DFT results

Within r2SCAN+rVV10, SnBi$_2$Se$_4$ (#166) is found to have a ΔE$_f$ of -0.4 eV per atom.

La4Ni2Cu5 (P2/m) was studied in DFT (r2SCAN), where its ΔE$_f$ equals -0.1 eV per atom.

Within r2SCAN+rVV10, C10H2F6 (P21/c) is found to have a ΔE$_f$ of -0.6 eV per atom.

Ga$_3$Pd$_6$Mn (#11) was studied in DFT (r2SCAN), where its ΔE$_f$ equals -0.6 eV per atom.

C$_6$H$_8$MnN$_{10}$O$_2$ (#41) was studied in r2SCAN+rVV10, where its ΔE$_f$ equals -0.2 eV per atom.

Within DFT (r2SCAN), TiSc (#59) is found to have a ΔE$_f$ of 0.1 eV per atom.

Ru$_3$ZrSc$_2$ (#164) was studied in DFT (r2SCAN), where its ΔE$_f$ equals -0.7 eV per atom.

TlNaRbSb (#160) was studied in r2SCAN+rVV10, where its ΔE$_f$ equals -0.4 eV per atom.

HfCe$_2$Sr$_3$P$_6$ (#12) was studied in r2SCAN+rVV10, where its ΔE$_f$ equals -1.5 eV per atom.

Within DFT (r2SCAN), barium indium oxide (#123) is found to have a ΔE$_f$ of -2.3 eV per atom.

MnMg$_3$S$_4$ (#13) was studied in DFT (r2SCAN), where its ΔE$_f$ equals -1.5 eV per atom.

Within r2SCAN+rVV10, AgHIBr (R3m) is found to have a ΔE$_f$ of -0.2 eV per atom.

Within DFT (r2SCAN), K2Pd2PaS4 (C2/m, monoclinic) is found to have a ΔE$_f$ of -1.3 eV per atom.

Within DFT (r2SCAN), D019 SnFe$_3$ (#194) is found to have a ΔE$_f$ of 0.1 eV per atom.

Within DFT (r2SCAN), ZnCuRbF$_6$ (#74) is found to have a ΔE$_f$ of -2.3 eV per atom.

NiI$_2$F$_2$ (#65) was studied in r2SCAN+U+rVV10, where its ΔE$_f$ equals -0.9 eV per atom.

Within DFT (r2SCAN), SnAg$_2$Y$_2$ (#127) is found to have a ΔE$_f$ of -0.5 eV per atom.

Within r2SCAN+U, FeP$_4$O$_{12}$ (#15) is found to have a ΔE$_f$ of -2.1 eV per atom.

Within DFT (r2SCAN), InPtRh$_2$ (#123) is found to have a ΔE$_f$ of -0.3 eV per atom.

Ca2Ir3Ge4 (Cmce) was studied in DFT (r2SCAN), where its ΔE$_f$ equals -0.6 eV per atom.

KCoRhSe3 (P21/m) was studied in DFT (r2SCAN), where its ΔE$_f$ equals -0.7 eV per atom.

Ga$_2$Rh$_2$La$_3$ (#57) was studied in DFT (r2SCAN), where its ΔE$_f$ equals -0.8 eV per atom.

Within DFT (r2SCAN), copper monoselenide (#216) is found to have a ΔE$_f$ of -0.2 eV per atom. In the lab, CuSe (P63/mmc) shows a formation enthalpy of -39.6 kJ/mol, or -0.205 eV per atom (at 298 K, by calorimetry).

Within DFT (r2SCAN), cesium neodymium tetraphosphate (#14) is found to have a ΔE$_f$ of -2.7 eV per atom.